Computed values

| Formula | Symmetry | System | Theory | Remark | Result | expt. |
|---|---|---|---|---|---|---|
| CdNi2GeO5 | P4/nmm | - | DFT-r2SCAN | - | largest local spin magnetic moment μ_spin 1.670 μB | - |
| YbPd2Pb2 | I4/mmm | - | DFT-r2SCAN | - | enthalpy of formation -0.46 eV atom⁻¹ | - |
| orthorhombic Al1 In3 P4 | Amm2 | uniaxial strain ε = +2% along [010] | DFT-PBE | - | CBM effective mass 0.08 mₑ | - |
| TaSe2 (tantalum diselenide) | - | atomically thin sheet, +0.75% uniaxial strain along the shortest lattice vector | DFT-r2SCAN | - | calculated VBM–CBM gap 0.00 eV | - |
| monoclinic Co3 Ni1 Si8 | C2/m | ε_biax = +1.6% in the (100) plane | optB88-vdW | - | density of states within about 0.4 eV of the Fermi energy 0.298 states/eV per atom | - |
| orthorhombic Al8 Cu6 Ir1 Ru1 | Cmmm | - | revPBE | - | density of states within about 0.4 eV of the Fermi energy 0.298 states/eV per atom | - |
| Bi1 S1 Sc1 Te2 | - | atomically thin sheet | DFT-r2SCAN | doubtful | ionization energy 6.23 eV | - |
| rhombohedral Si4 Sn1 | R3m | constrained to the GeSi4 lattice | DFT-PBEsol | - | frequency of the lowest Γ-point optical mode (negative values denote imaginary frequencies) 37.48 cm⁻¹ | - |
| In4S5Se | C2 | at 2 GPa | DFT-PBE | - | cell volume per atom 22.8 A^3/atom | - |
| orthorhombic As1 B1 C2 | Pmm2 | ε_biax = +2% in the (100) plane | PET-MAD-S 1.6 (machine-learned potential) | without LO-TO splitting | highest Γ-point phonon frequency 978 cm⁻¹ | - |
| B2 NiTi | Pm-3m | - | RPBE | - | density of states within about 0.2 eV of the Fermi energy 1.374 states/eV per atom; average electron speed at the Fermi level 3.447 10⁵ m/s | - |
| rock salt sodium bromide | - | - | PBE+D3(BJ) | without LO-TO splitting | highest Γ-point phonon frequency 146 cm⁻¹ | NaBr (Fm-3m): highest zone-centre phonon 135 cm⁻¹ (film, far-infrared transmission) |
| hexagonal Ni2Ge (dinickel germanide) | P63/mmc | ε_biax = +2% in the (0001) plane | DFT-r2SCAN | - | density of states within about 0.2 eV of the Fermi energy 0.614 states/eV per atom | - |
| CuAsF4 | Cmmm | - | DFT-PBE | doubtful: it includes the strain energy of another functional's geometry | enthalpy of formation -1.54 eV atom⁻¹ | - |
| tetragonal K1 La1 O6 Sn2 | P4/mmm | uniaxial strain ε = -1.5% along [001] | SevenNet-l3i5+D3(BJ) (machine-learned potential) | - | cell volume per atom 13.5 A^3/atom | - |
| 2H-tungsten disulfide | - | - | GFN1-xTB (tight binding) | doubtful: it relaxed to a cell whose proportions differ from the given one's by over 8% | K0 63 GPa | bulk modulus 61 GPa |
| WMo3S8 | Imm2 | - | DFT-PBEsol | doubtful: it includes the strain energy of another functional's geometry | enthalpy of formation -0.97 eV atom⁻¹ | - |
| trigonal Au2 In1 Sb3 | P3m1 | - | PET-OMAD-S (machine-learned potential) | - | frequency of the lowest Γ-point optical mode (negative values denote imaginary frequencies) 19.38 cm⁻¹ | - |
| monoclinic Nb1 O5 Ta1 | Pm | - | DFT (LDA) | doubtful | directionally averaged hole effective mass (harmonic mean) 1.998 mₑ | - |
| monoclinic Lu1 O8 Sc1 Ta2 | P2 | - | DFT-PBE | doubtful | CBM effective mass 1.92 mₑ | - |
| monoclinic Hg1 O3 Si1 | C2/m | - | MACE-MPA-0+D3(BJ) (machine-learned potential) | - | enthalpy of formation -1.81 eV atom⁻¹ | - |
| cubic Mo3 Pd1 | Pm-3m | - | DFT-PBEsol | - | density of states within about 0.2 eV of the Fermi energy 0.827 states/eV per atom; modulus of rigidity (Hill average) 109.1 GPa; Hill Young's modulus EH 288.1 GPa; C11 344.8 GPa; C12 229.2 GPa; C44 166.6 GPa | - |
| rhombohedral Al1 As1 Ga1 N1 | R3m | +1.5% biaxial strain in (0001), no Poisson relaxation | DFT-PBEsol | - | density of states within about 0.2 eV of the Fermi energy 0.144 states/eV per atom; E_strained − E_unstrained 4.667 meV per atom; half-trace of the in-plane stress tensor (compression negative) 2.932 GPa | - |
| hexagonal C2 Nb1 Si1 | P63mc | - | DFT-PBE | - | lattice parameter a 3.223 Å; c 11.05 Å; theoretical density 4.845 g/cc; mean distance to the closest neighbouring atom 1.966 Å; shortest Nb–neighbor distance in the first coordination shell 2.051 Å; longest Nb–neighbour distance in the first coordination sphere 2.203 Å | - |
| cubic Cs2HfCl6 (cesium hafnium chloride) | Fm-3m | - | DFT-PBE | - | cell volume per atom 34.5 A^3/atom | - |
| rhombohedral In2 Se1 Te1 | R3m | - | DFT (LDA) | without LO-TO splitting | highest Γ-point phonon frequency 214 cm⁻¹ | - |
| tetragonal F7 Rb3 Ti1 | P4/mbm | uniaxial strain ε = -0.5% along [100] | DFT-PBE | - | c 6.047 Å; theoretical density 3.495 g/cc; mean distance to the closest neighbouring atom 2.264 Å; shortest Rb–neighbor distance in the first coordination shell 2.826 Å; longest Rb–neighbour distance in the first coordination sphere 3.121 Å; mean transverse strain ε_trans 0.172 % | unstrained F7 Rb3 Ti1 (P4/mbm): a = 8.202, c = 5.979 Å (diffraction); unstrained F7 Rb3 Ti1 (phase not stated): density 3.63 g/cm³ |
| orthorhombic Cr1 O4 V1 Zn1 | Imma | - | DFT-r2SCAN | - | largest local spin magnetic moment μ_spin 2.850 μB | - |
| Ti2PtNiSi4 | Pm | +0.8% biaxial strain in the (001) plane | DFT-PBE | - | cell volume per atom 15.0 A^3/atom | - |
| orthorhombic Cu2CoSnS4 (copper cobalt tin sulfide) | Fmm2 | uniaxial strain ε = +1% along [001] | mBJ | - | magnetic moment per atom 0.00 μ_B/atom | - |
| Cl3 Ga4 N3 | - | atomically thin sheet, uniaxially strained by +2% along a shortest lattice vector, transverse dimensions unchanged | HSE06@PBE | doubtful | electron affinity χ 3.97 eV | - |
| orthorhombic N8 Sc7 Y1 | Cmmm | - | DFT-PBE | - | density of states within about 0.4 eV of the Fermi energy 0.039 states/eV per atom | - |